Q: What does r²SCAN give for spinel ZnSc2O4?
A: The incompressibility is 165 GPa.

Task: estimate the r²SCAN result for a (0001)-oriented surface of lithium hexahydroxostannate (Li2Sn(OH)6) (P-31m).
Answer: VBM depth below vacuum 4.71 eV

Task: estimate the r²SCAN+rVV10 result for VRe2O9 (P4/ncc).
Answer: modulus of elasticity in shear 30 GPa and Young's modulus (Y) 70 GPa

Task: estimate the HSE result for BeCdSi2P4 (I-42m).
Answer: computed VBM–CBM gap 1.47 eV

Task: estimate the r²SCAN+D4 result for C2H6Se2 (Fdd2).
Answer: magnetic moment 0.00 μ_B/atom

Task: estimate the G0W0 with spin-orbit coupling result for HgCdSeS (Cc).
Answer: computed VBM–CBM gap 0.82 eV

Q: What does DD-r²SCANH with spin-orbit coupling give for Cs4AsH (C2/c)?
A: The bandgap difference (lowest direct − fundamental, DD-r2SCANH) is 0.06 eV.

Task: estimate the HSE result for Cr3BO6 (Pnma).
Answer: formation energy -2.39 eV/atom

Task: estimate the GGA-PBEsol result for a (010)-oriented surface of CoIn2 (Fddd) (no spin).
Answer: WF 4.24 eV

Q: What does r²SCAN give for the (112) surface of Y4NiMn3O12 (P-1)?
A: The surface energy per unit area is 1.34 J/m^2.

Task: estimate the r²SCAN result for V4AlSn (Cmmm).
Answer: modulus of elasticity in shear 81 GPa and Young's modulus (Y) 196 GPa

In the lab, SrAl2O4 (P21) shows an optical gap of 6.5 eV (onset of fundamental absorption in VUV spectra).
Task: estimate the HSE result for SrAl2O4 (P21).
Answer: computed minimum direct energy gap 6.04 eV and computed E_gap with SO coupling 5.95 eV